First-principles data

formula, symmetry, system, method, remark, result, experimental value
C40 NbSi2, P6222, "(0001) surface, 8.8 Å film", DFT (LDA), -, WF 4.23 eV, NbSi2 (P6222): work function = 4.18 eV (298 K)
AlSc2InN4, "I4/mmm, #139", "point defect O_N (next to 1 Al, 1 In and 4 Sc), 1 in 16", DFT (PBEsol), -, substitutional energy -2.48 eV, -
3C-SiC, F-43m, -, DFT (PBEsol), -, bulk modulus 218 GPa, bulk modulus = 225 GPa (cubic)
MgHfO3, "I4/mcm, #140", -, SevenNet-0 (machine-learned potential), -, volume 12.5 Å3/atom, -
MoN, "P6_3/mmc, #194", "point defect O_N, 1 in 16", DFT (PBEsol), -, substitutional energy -0.35 eV, -
GeBi2S2Te2, "R3m, #160", -, DFT (LDA), doubtful: the gap is so narrow that the bands may be crossed or inverted, computed energy band gap 0.06 eV, -
PdGa2Al2Ge, "R3m, #160", -, DFT (PBEsol), -, cell length a 4.289 Å; unit cell dimension c 20.58 Å, -
Sr2TaTiO6, "Fm-3m, #225", -, revPBE, -, density of states within about 0.4 eV of the Fermi energy 0.228 states/eV per atom, -
WTiO4, "Pmma, #51", -, DFT (r2SCAN), doubtful: it includes the strain energy of another functional's geometry, ΔH_f -2.57 eV per atom, -
AlAs, -, -, DFT (PBE), -, cell length a 5.734 Å; crystal density 3.591 g cm⁻³; avg. NN distance r_NN 2.483 Å; shortest interatomic distance d_min 2.483 Å, "a = 5.662 Å (cubic), density = 3.73 g/cm³ (300 K)"
NbMoN2, "P-6m2, #187", -, PBE+D2, -, density of states within about 0.2 eV of the Fermi energy 0.449 states/eV per atom; avg. Fermi velocity v_F 3.977 10⁵ m/s, -
HfO2, "P4_2/nmc, #137", "(100) face, 3.6 Å film", DFT (PBEsol), doubtful, avg. NN distance r_NN 1.969 Å; shortest interatomic distance d_min 1.969 Å, -
Cd2ZnSSe2, "I-4m2, #119", "(100) face, 10.5 Å film", PBE+D3, doubtful: it includes the strain energy of another functional's geometry, E_surf 0.51 J/m², -
Sr2VO4, -, "(001) surface slab, about 13 Å thick", DFT (PBEsol), -, WF 1.85 eV, -
YScAlN3, "P3m1, #156", "(11-20) face, 7.9 Å film", MACE-MPA-0+D3(BJ) (machine-learned potential), -, E_surf 2.45 J/m², -
ZrSSe, "P3m1, #156", "isolated sheet, 5 layers", HSE06@PBE, doubtful, CBM depth below vacuum 4.93 eV, -
Th2AsPTe2, P-4m2, -, DFT (PBEsol), -, polycrystalline shear wave velocity 2.133 km/s; θ_D from elastic constants 239.7 K, -
Ba4SnPb3S8, "P1, #1", -, DFT (r2SCAN), -, crystal density 5.204 g cm⁻³; avg. NN distance r_NN 2.803 Å; cell length a 6.233 Å; lattice constant b 6.308 Å; unit cell dimension c 12.57 Å; avg. distance from Sn to its 3 NNs 2.599 Å, -
ordered PtGe0.5Si0.5, "P2_1/m, #11", "(010) face, 7.3 Å film", DFT (PBE), -, density of states within about 0.2 eV of the Fermi energy 0.396 states/eV per atom, -
Li2PdAl, F-43m, "(110) surface, 8.6 Å film", DFT (PBEsol), -, WF 3.97 eV, -
NbWTeS3, -, isolated sheet, DFT (PBEsol), -, ΔH_f -0.83 eV per atom, -
HfSiSe, "P4/nmm, #129", -, DFT (r2SCAN), -, computed electronic gap between occupied and empty levels 0.000 eV, -
PbSnSSe, "R3m, #160", "point defect Al_Sn, 1 in 7", DFT (PBEsol), -, "cell length a 4.179 Å; unit cell dimension c 20.22 Å; doped-site bond distance d_avg, averaged over the 6 nearest neighbours 2.573 Å; relative change in mean atomic volume -1.987 %", -
Sn, "I4/mmm, #139", -, hybrid DFT (HSE06), -, computed energy band gap 0.00 eV, "Sn (α, Fd-3m): band gap = 0.0 eV (300 K)"
ordered W0.6Mo0.4, "Fmmm, #69", "(010) face, 4.5 Å film", DFT (r2SCAN), -, avg. NN distance r_NN 2.583 Å; z_max − z_min of the slab's atomic positions 2.160 Å; shortest interatomic distance d_min 2.512 Å, -
WMo2S3Se3, Cm, -, MACE-MPA-0+D3(BJ) (machine-learned potential), -, ΔH_f -0.82 eV per atom, -
ScCu2N2Cl, "P-6m2, #187", "(11-20) face, 4.8 Å film", AM05, -, WF 4.50 eV, -
GdFeO3-type BaZrS3, -, "(100) face, 3.5 Å film", HSE06@PBE, -, computed min. direct gap 1.904 eV, "bulk BaZrS3 (Pnma): band gap = 1.92 eV (single crystal, 295 K, band-to-band photoluminescence)"
diamond (C), -, "(111) face, 12.3 Å film, hydrogen-capped", DFT (PBEsol), -, CBM depth below vacuum 0.80 eV, -
TaNb2C3, "Immm, #71", -, DFT (PBE), -, cell length a 3.169 Å; lattice constant b 4.480 Å; unit cell dimension c 9.511 Å, -
RhCuAl4, "I422, #97", "(100) face, 6.0 Å film", PET-MAD-S 1.6 (machine-learned potential), -, E_surf 1.73 J/m², -
ZrSnS4, "Imma, #74", -, GLLB-SC, -, electron effective mass m* 0.34 m₀, -